First-principles data

PET-MAD-S 1.6 (machine-learned potential) gives ordered Al0.25Ga0.75P (space group P-43m) a volume of 20.3 Å³ per atom. PET-OMat-S (machine-learned potential) gives the (100) surface of Hf2Mo2CN (space group Cmmm) (7.0 Å film) a surface energy of 1.75 J/m². HSE06 gives BiSbTe3 (space group P2/m) a theoretical band gap of 0.34 eV. PBE gives a (11-20)-oriented surface of ordered SnSe0.5Te0.5 (space group R-3m) (6.5 Å film) (remark: doubtful: it includes the strain energy of another functional's geometry) a surface energy of 0.40 J/m². PBE gives a neutral O interstitial in IrO2 (space group P42/mnm) (24-atom cell, O-rich) a defect formation energy of 3.49 eV. r2SCAN predicts that a (010)-oriented surface of Al3NPSb (space group Cm) (7.3 Å film) has a mean distance to the nearest neighbour of 2.068 Å, a distance between the film's outermost nuclei of 6.853 Å and a shortest distance between two atoms of 1.796 Å. PBE predicts that Se on a lattice site in trigonal tellurium (1 in 27) (remark: doubtful: it includes the strain energy of another functional's geometry) has a substitution energy of 0.07 eV. In the lab, Zn (P63/mmc) shows a volume of 15.21 Å³/atom (diffraction). PET-OMat-S (machine-learned potential) predicts that hcp zinc metal has a volume of 15.1 Å³ per atom.